Simulation summary

compound, space group, case, method, remark, result, observed
selenium dioxide, "C2/c, No. 15", -, optPBE-vdW, without LO-TO splitting, highest zone-center phonon frequency 698 cm-1, -
HgCPN, "P21/m, No. 11", -, LDA, doubtful: it includes the strain energy of another functional's geometry, energy of mixing from HgCN2 and HgCP2 in the P21/c structure -162.3 meV/atom, -
Y2CS, R3m, -0.75% biaxial strain in the (11-20) plane, PBEsol, -, "energy relative to the unstrained cell 1.729 meV/atom; mean in-plane stress, positive in tension -1.822 GPa", -
TaNiSi, "P-62m, No. 189", -, WC, -, density of states within about 0.2 eV of the Fermi level 0.748 states/eV per atom, -
Ba2ScSbO6, "Fm-3m, No. 225", -, PBE0-1/3, -, calculated band gap 7.28 eV, "band gap 4.2 eV (powder, diffuse reflectance)"
ScIr2Ga2, I4/mmm, -, PBEsol, -, elastic constant C33 231.2 GPa; elastic constant C44 19.05 GPa; Poisson's ratio (Hill average) 0.407; longitudinal speed of sound in a polycrystal 4.206 km/s; transverse speed of sound in a polycrystal 1.664 km/s; elastic Debye temperature 219.7 K, -
IrCu3, "Pmm2, No. 25", -, PBEsol, without LO-TO splitting, highest zone-center phonon frequency 261 cm-1, -
WZrS2Se2, "P3m1, No. 156", +1.6% biaxial strain in the (0001) plane, r2SCAN+rVV10, without LO-TO splitting, highest zone-center phonon frequency 382 cm-1, -
LaYSeS, "Cm, No. 8", -, PBEsol, -, volume 23.7 Å³/atom, -
hafnium monosulfide, "P63/mmc, No. 194", -, SOGGA11, -, volume 17.2 Å³/atom, -
CsKTiF6, "P312, No. 149", -, r2SCAN+D3(BJ), -, volume 21.2 Å³/atom, -
Ba2CdWO6, "I4/m, No. 87", at 6 GPa, PBEsol, -, volume 13.8 Å³/atom, -
HfZrVN2, "R3m, No. 160", on the lattice of HfZrNbN2, r2SCAN, -, phonon-limited resistivity at 300 K 60.4 μΩ cm, -
VPdS2, "P-6m2, No. 187", -, r2SCAN, -, "density of states within about 0.2 eV of the Fermi level 0.590 states/eV per atom; mean Fermi velocity 2.991 10⁵ m/s; Drude plasma energy (mean over directions) 3.226 eV; Drude plasma energy (in the basal plane) 3.491 eV; Drude plasma energy (along c) 2.614 eV; resistivity times mean free path, ρλ (mean over directions) 17.04 10⁻¹⁶ Ω m²", -
Sr2Li2MgO2Se2, "I4/mmm, No. 139", -, AK13, -, mean electronic relative permittivity 3.943; long-wavelength refractive index (mean over directions) 1.986; birefringence (extraordinary less ordinary index) 0.038, -
TaOsP, "P-62m, No. 189", -, PET-MAD-S 1.6 (machine-learned potential), -, formation energy -0.58 eV/atom, -
Ca6HfS8, "Fm-3m, No. 225", -, AK13, -, mean electronic relative permittivity 4.101; long-wavelength refractive index (mean over directions) 2.025; birefringence (extraordinary less ordinary index) 0.000, -
RuNO2F6, "Cmmm, No. 65", at 6 GPa, r2SCAN+rVV10, -, net magnetic moment 0.30 μB/atom, -
CdAlSbS, R3m, -, B1WC, -, calculated band gap 1.03 eV, -
Ti3Ni, "Pm-3n, No. 223", -, r2SCAN, -, formation energy -0.18 eV/atom, -
La6Ti3O2, "I4/mmm, No. 139", -, PBEsol, -, formation energy -0.60 eV/atom, -
MgCdZnSe3, P63mc, -, r2SCAN, -, mean electron effective mass 0.14 m_e, -
Cu3Au-type Pt3Sn, -, -0.5% biaxial strain in the (111) plane, HSE06, -, volume 16.1 Å³/atom, unstrained Pt3Sn (Pm-3m): volume 16.00 Å³/atom (diffraction)
CsK2H6N3, "Cm, No. 8", -, PBEsol, doubtful, hole mass (harmonic mean over directions) 1.455 m_e, -